{"formula": "WC-type niobium nitride", "sg": "P-6m2, #187", "xc": "PBEsol", "bulk modulus [GPa]": 339, "experimental value": "NbN (hexagonal epsilon-NbN, P63/mmc): bulk modulus = 360 GPa (powder, synchrotron XRD in diamond-anvil cell)"}
{"formula": "MgZnO2", "sg": "P-4m2, #115", "xc": "optB88-vdW", "volume [Å³ per atom]": 12.3}